Simulation summary

Crystal & Space group & System & lab value & Method & G [GPa] & Young's modulus E [GPa] \\
\hline
CuC6O4N6H4 & C2/m, no. 12 & - & - & r²SCAN+rVV10 & 9 & 23 \\
L21 MgNi2Sb & - & - & - & PBEsol & 46 & 123 \\
NbPd6Al & P4/mmm, no. 123 & - & - & r2SCAN & 88 & 230 \\
MgNi7S16 & R-3, no. 148 & - & - & r2SCAN & 65 & 156 \\
Y6CoBi2 & P-62m, no. 189 & non-spin-polarized & - & r2SCAN & 28.9 & 74.7 \\
Li2MnSi4O10 & P-1 & - & - & r2SCAN & 33 & 80 \\
AgSn2Te3 & Immm & - & - & r²SCAN+rVV10 & 22 & 58 \\
phi-Mn3Al10 & - & - & - & r2SCAN & 70 & 171 \\
Li5YS4 & Immm, no. 71 & - & - & r2SCAN & 27 & 68 \\
SrRh4As2 & P4_2/mnm, no. 136 & - & - & r2SCAN & 64 & 170 \\
TaB & Cmcm & - & - & r²SCAN+rVV10 & 233 & 556 \\
Au9Ge2O8(NO3) & P1, no. 1 & - & - & r2SCAN & 13 & 36 \\
HfPtGe & Pnma, no. 62 & - & - & r2SCAN & 87 & 227 \\
Y2Mo4O15 & P2_1/c, no. 14 & - & - & r²SCAN+U & 29 & 71 \\
ZrFe3 & R-3m, no. 166 & - & - & r2SCAN & 86 & 217 \\
MnRu5Al4 & P4/mmm, no. 123 & - & - & r2SCAN & 123 & 311 \\
Cu4Mo5O17 & P-1, no. 2 & - & - & r2SCAN & 33 & 88 \\
niobium(III) oxide & C2/c, no. 15 & - & - & r2SCAN & 114 & 294 \\
Ca2MgP2 & Cmc2_1, no. 36 & - & - & r2SCAN & 35 & 86 \\
HgInAsTe & R3m, no. 160 & - & - & r²SCAN+rVV10 & 19 & 50 \\
In31TaS32 & Cm, no. 8 & - & - & r2SCAN & 17 & 44 \\
HfPtAl & P-62m & - & - & r2SCAN & 50 & 137 \\
NiPt15Se16 & Fmmm & - & - & r2SCAN & 25 & 70 \\
CoCrO4 & Cmcm & - & - & r²SCAN+U & 47 & 117 \\
TiCuSn & P6_3mc, no. 186 & - & - & r2SCAN & 56 & 142 \\
Co2Ir & Cm, no. 8 & - & - & r2SCAN & 121 & 314 \\
cristobalite-type boron arsenate & I-4, no. 82 & - & - & r2SCAN & 47.1 & 111 \\
Sb4Se3 & R-3m, no. 166 & - & - & r²SCAN+D4 & 20 & 50 \\
ZnP2 & Imm2 & - & ZnP2 (P41212): shear modulus = 39.3 GPa (single crystal, ultrasonic velocities) & r2SCAN & 47 & 119 \\
BaZn2O3 & Immm, no. 71 & - & - & r²SCAN+rVV10 & 58 & 152 \\
MnNi6Al & Fm-3m, no. 225 & - & - & r2SCAN & 98 & 252 \\
ZrPtGa & P-62c, no. 190 & - & - & r2SCAN & 81 & 210 \\